Computed values

crystal, symmetry, case, experimental value, method, volume per atom [A^3/atom]
Ni5PtMn2, P4/mmm, -, -, PET-OMat-S (machine-learned potential), 12
In2SeS, P-3m1, -, -, RPBE+D3, 29
Cd2Ta3, P4/mbm, -, -, DFT-LDA, 18
NbSbBr, P3m1, -1% biaxial strain in the (0001) plane, -, PBE+D3(BJ), 23
GaInO3, R3c, -3% biaxial strain in the (11-20) plane, unstrained GaInO3 (P63/mmc): volume = 11.42 Å³/atom (diffraction), PW91, 11
In2ScBN4, Pm, -, -, GGA-PBE, 13
Ca2TiSiO6, Fm-3m, +4.5% biaxial strain in the (001) plane, unstrained Ca2TiSiO6 (Fm-3m): volume = 10.17 Å³/atom (diffraction), PET-OMat-S (machine-learned potential), 11
HfTi3Si4, Pmmm, at 2.5 GPa, -, GGA-PBEsol, 15